First-principles data

At the LDA level, hambergite (Be₂(BO₃)(OH)) shows an ε∞ of 2.73.

According to r²SCAN, AlVTe₂O₈ (P2₁/c) has a formation energy from the elements of -1.97 eV atom⁻¹.

In the lab, GdScO3 (Pnma) shows a volume of 12.47 Å³/atom (diffraction). At the PBE0 level, GdScO3 (Pnma) shows a mean atomic volume of 12.5 Å^3/atom.

At the LDA level, wolframite-type MgWO4 (P2/c) shows an isotropic modulus of rigidity of 72.2 GPa, an isotropic Young's modulus of 188 GPa, a Poisson's ratio (polycrystalline average) of 0.301, an elastic constant C11 of 233 GPa, an elastic constant C12 of 115 GPa and an elastic constant C13 of 111 GPa.

Measurements on Cu4O3 (I41/amd) find a band gap of 1.34 eV (film, UV-visible transmission). At the PBE0 level, Cu₄O₃ (I4₁/amd) shows a calculated bandgap of 3.25 eV.

Measurements on CdO (Fm-3m) find a zone-centre LO phonon of 527 cm⁻¹ (cubic). At the vdW-DF2 level, rock-salt cadmium monoxide (remark: the same as its TO mode, since it is a metal in this method) shows a zone-center LO phonon frequency of 210 1/cm.

According to r2SCAN-L, KAg2PS4 (I-42m) has a formation energy from the elements of -0.57 eV atom⁻¹.

According to PBE0, BaNd₂ZnO₅ (I4/mcm) has a formation energy from the elements of -2.89 eV atom⁻¹.

In experiments on FeSi (P213), the Debye temperature is 680 K (B20, from elastic constants). According to BLYP, ε-iron monosilicide has a longitudinal wave velocity vl of 7.30 km s⁻¹, a shear wave velocity of 4.30 km s⁻¹ and a Debye temperature of 626 K.

According to HSE06, nickel tantalate (P4₂/mnm) has a calculated minimum direct energy gap of 4.52 eV.

Experiment gives SmFeO3 (Pnma) a saturation moment per atom of 0.0082 μB (orthoferrite, in a saturating field, weak ferromagnetic moment of canted antiferromagnet). According to PBE+U, orthoferrite samarium ferrite (Pnma) (remark: in its own antiferromagnetic order; 4f moments left out) has a net magnetic moment μ of 0.00 Bohr magnetons per atom.

Experiment gives Tl3AsS4 (Pnma) a band gap of 1.8 eV. According to HSE06 with spin-orbit coupling, fangite (Tl₃AsS₄) (geometry optimized at the r²SCAN+rVV10 level) has a calculated minimum direct energy gap of 2.12 eV.

At the revPBE level, BSb (F-43m) shows a mean atomic volume of 18.6 Å^3/atom.

In experiments on CrCl2 (Pnnm), the ordered moment is 3.86 μB (distorted rutile, for Cr). At the PBEsol level, CrCl2 (Pnnm) shows a spin magnetic moment of Cr of 3.24 μ_B.

At the r2SCAN+D3 level, DyCuGe (P6₃mc) shows a mean atomic volume of 18.3 Å^3/atom.

In experiments on W (Im-3m), the volume is 15.85 Å³/atom (diffraction). At the vdW-DF-cx level, W (Im-3m) shows a mean atomic volume of 15.7 Å^3/atom.

As measured, GaS (P63/mmc) has a = 3.587 Å (GaS type). At the r2SCAN+D4 level, β-gallium monosulfide (P6₃/mmc) shows an a of 3.580 angstrom and a lattice parameter c of 15.590 angstrom.

As measured, Cu3N (Pm-3m) has a band gap of 1.75 eV. At the HSE06 level, Cu3N (Pm-3m) (on the r2SCAN structure) shows a calculated bandgap of 0.85 eV.

In the lab, HfSi (Pnma) shows a formation enthalpy of -142 kJ/mol (298 K). According to MACE-MPA-0 (a learned potential that was trained on PBE), at its own relaxed structure and not DFT's, FeB-type hafnium monosilicide has a formation energy from the elements of -0.83 eV atom⁻¹.

In the lab, AgBr (Fm-3m) shows a C44 of 7.2 GPa (300 K). According to PBE, rock-salt AgBr (Fm-3m) has an elastic constant C33 of 52.8 GPa, an elastic constant C44 of 7.5 GPa and an elastic constant C66 of 7.5 GPa.

At the r²SCAN level, NbS₂Cl₂ (C2/m) shows a formation energy from the elements of -1.24 eV atom⁻¹.

Experimentally, K4Si23 (Pm-3n) has a = 10.275 Å (clathrate I). According to RPBE, K4Si23 (Pm-3n) has an a of 10.422 angstrom.

As measured, NdPt2 (Fd-3m) has a formation enthalpy of -293.8 kJ/mol (powder, direct synthesis calorimetry). According to HSEsol, NdPt₂ (Fd-3m) has a formation energy from the elements of -1.18 eV atom⁻¹.

According to revPBE+D3, pyrite ferrous disulfide (Pa-3) has a spin magnetic moment of Fe of 0.00 μ_B.

As measured, AgNbO3 (Pbcm) has a band gap of 2.8 eV (polycrystal, UV-vis absorption). At the LC-ωPBE level, AgNbO3 (Pbcm) (on the r2SCAN structure) shows a calculated minimum direct energy gap of 8.48 eV.

According to evGW0, YCd₄O(BO₃)₃ (Cm) (structure relaxed at the r²SCAN level) has a calculated minimum direct energy gap of 4.75 eV.

In the lab, AgAsSe2 (rocksalt (B1), Fm-3m) shows a band gap of 0.9 eV. According to HSE06 with spin-orbit coupling, AgAsSe₂ (R-3m) (structure relaxed at the r²SCAN level) has a calculated bandgap of 0.36 eV.

When NaCrSi2O6 (C2/c) is measured, the ordered moment is 2.3 μB (for Cr). According to r2SCAN+U, NaCrSi₂O₆ (C2/c) has a spin magnetic moment of Cr of 2.42 μ_B.

At the rVV10 level, Sc5Ge3 (P63/mcm) shows a formation energy from the elements of -0.79 eV atom⁻¹.

Experiment gives Ti4O7 (P-1) a volume of 10.56 Å³/atom (diffraction). At the HSEsol level, Magnéli phase tetratitanium heptaoxide shows a mean atomic volume of 10.4 Å^3/atom.

Measurements on ZnGeAs2 (I-42d) find a = 5.67, c = 11.14 Å (chalcopyrite). At the PBEsol level, chalcopyrite ZnGeAs2 (I-42d) shows an a of 5.654 angstrom and a lattice parameter c of 11.186 angstrom.

Measurements on V5O9 (P-1) find a volume of 10.09 Å³/atom (diffraction). At the r2SCANh level, Magnéli phase V₅O₉ shows a mean atomic volume of 10.1 Å^3/atom.